Simulation summary

## Ga4NP2Sb (P3m1)
MACE-MPA-0 (machine-learned potential) results
volume: 20 Å3/atom

## Ti2Co3Cu (R-3m, no. 166)
DFT-PBEsol results
magnetic moment per atom: 0.2 μB per atom

## Sr2TeI2 (P-3m1, no. 164), (0001)-plane biaxial strain: +1%
rVV10 results
frequency of the lowest Γ-point optical mode (negative values denote imaginary frequencies): 45.31 1/cm

## Ga2AlAs3 (P31m, no. 157)
DFT-PBEsol results
remark: doubtful
direction-averaged optical dielectric constant: 11.85
average lattice thermal conductivity at 300 K: 26.73 W/(m K)
κL perpendicular to c at 300 K: 27.07 W/(m K)
c-axis κ_lat at 300 K: 26.05 W/(m K)
isotropic average of the lattice thermal conductivity tensor at 300 K in the absence of isotopic disorder: 27.05 W/(m K)
n_avg (long-wavelength limit, mean over directions): 3.442

## LaY3Se8 (Cm, no. 8)
DFT-PBEsol results
ΔHf: -1.6 eV/atom

## TiAs (P-6m2, no. 187), (0001)-plane biaxial strain: -3%
MACE-MPA-0 (machine-learned potential) results
frequency of the lowest Γ-point optical mode (negative values denote imaginary frequencies): 219.1 1/cm

## Al3PAsSb (P3m1, no. 156)
DFT-PBEsol results
remark: doubtful
static k value: 12

## Sn4N (Cmmm, no. 65)
TPSS results
electronic DOS in a window of about ±0.2 eV centered on the Fermi energy: 0.465 states/eV per atom

## GaAl4As4Bi (I-4m2, no. 119)
PET-OMat-S (machine-learned potential) results
elastic stiffness coefficient c44: 43.78 GPa
Poisson's ratio (Voigt–Reuss–Hill average): 0.248
longitudinal sound velocity vl (polycrystalline): 4.781 km s⁻¹
polycrystalline shear wave velocity: 2.766 km s⁻¹
Debye characteristic temperature from elastic data: 311.1 K

## LaMgGa2Al (I-4m2, no. 119)
DFT-r2SCAN results
ΔHf: -0.6 eV/atom

## TaRhCo (P6_3/mmc, no. 194)
DFT-r2SCAN results
volume: 14 Å3/atom

## SrCaI4 (Cmmm, no. 65)
DFT-HSE06 results
calculated minimum direct band gap: 4.748 eV

## In3Ga2P2Sb3 (R3m, no. 160), +0.5% strain applied along the [0001] axis
DFT-r2SCAN results
a-axis length: 4.327 Å
unit-cell edge length c: 53.67 Å
D_calc: 5.217 g/cm³
mean nearest-neighbour distance: 2.618 Å
shortest Sb–neighbor distance in the first coordination shell: 2.645 Å
longest Sb bond length in the first coordination shell: 2.829 Å

## KLi2Bi (Pmmn, no. 59)
DFT-HSE06 results
highest Γ-point phonon frequency of the simulation cell: 380.5 1/cm

## InAl4Sb3As2 (I-4m2, no. 119)
DFT-r2SCAN results
volume: 28 Å3/atom

## Cd2Ga2S5 (P-3m1, no. 164)
rVV10 results
ΔHf: -0.7 eV/atom

## Sc3In3TiSe8 (R-3m)
optB88-vdW results
calculated electronic band gap: 0.0 eV

## half-Heusler TiIrSb (F-43m)
DFT-HSE06 results
remark: without LO-TO splitting
top zone-centre optical mode: 237 1/cm

## Sn2Ge3C (P3m1), -1.2% biaxial strain in the (10-10) plane
DFT-r2SCAN results
frequency of the lowest Γ-point optical mode (negative values denote imaginary frequencies): 44.83 1/cm

## Co2Al2Si (P-3m1, no. 164), +2% strain applied along the [0001] axis
DFT (LDA) results
electronic DOS in a window of about ±0.2 eV centered on the Fermi energy: 0.583 states/eV per atom
total energy per atom referenced to zero strain: 3.947 meV per atom
uniaxial normal stress (compression negative): 5.117 GPa

## Ta3Ir (Pm-3n, no. 223)
DFT-r2SCAN results
Poisson's ratio (Voigt–Reuss–Hill average): 0.279
longitudinal sound velocity vl (polycrystalline): 4.958 km s⁻¹
polycrystalline shear wave velocity: 2.746 km s⁻¹
Debye characteristic temperature from elastic data: 354.0 K

## beta-AuSe
r2SCAN+D3(BJ) results
a-axis length: 8.357 Å
unit cell dimension b: 3.684 Å
unit-cell edge length c: 6.356 Å
D_calc: 9.732 g/cm³
mean nearest-neighbour distance: 2.446 Å
cell angle beta (conventional cell): 105.8 degrees
experimental value: a = 8.363 Å (powder X-ray diffraction, on the paper's own axes)

## Zn2GaPN4 (I-4, no. 82)
optPBE-vdW results
elastic stiffness coefficient c13: 137.1 GPa
elastic stiffness coefficient c33: 252.8 GPa
elastic stiffness coefficient c44: 141.7 GPa
Poisson's ratio (Voigt–Reuss–Hill average): 0.258
longitudinal sound velocity vl (polycrystalline): 7.545 km s⁻¹
polycrystalline shear wave velocity: 4.308 km s⁻¹

## Sn2HfSiO6 (R3)
evGW0@r2SCAN results
calculated electronic band gap: 3.4 eV

## TiAuAl (P6_3/mmc, no. 194)
WC results
electronic DOS in a window of about ±0.2 eV centered on the Fermi energy: 0.940 states/eV per atom

## Ga2Te5 (I4/m)
SCAN0 results
calculated electronic band gap: 2.4 eV
experimental value: Ga2Te5 (I4/m): smallest direct gap = 1.36 eV (film, optical absorption corrected for scattering)

## Zn3SeS2 (Cc, no. 9)
DFT-PBEsol results
D_calc: 4.647 g/cm³
mean nearest-neighbour distance: 2.337 Å
a-axis length: 6.672 Å
unit cell dimension b: 11.56 Å
unit-cell edge length c: 6.669 Å
cell angle beta (conventional cell): 109.4 degrees

## BaSiSe3 (C2/m, no. 12)
DFT-PBEsol results
Debye characteristic temperature from elastic data: 168.1 K

## MgCd2S2Se (P1, no. 1)
DFT-HSE06 results
calculated minimum direct band gap: 1.280 eV

## In2NP (P3m1, no. 156)
DFT-r2SCAN results
remark: without LO-TO splitting
top zone-centre optical mode: 543 1/cm

## IrN2 (P21/c), +2.4% biaxial strain in the (010) plane
HISS results
calculated minimum direct band gap: 2.040 eV
total energy per atom referenced to zero strain: 32.63 meV per atom
average in-plane stress (tensile positive): 23.24 GPa

## Cu3N (Pm-3m), +1.5% uniaxial strain along [111]
r2SCAN+rVV10 results
total energy per atom referenced to zero strain: 0.529 meV per atom
uniaxial normal stress (compression negative): 0.853 GPa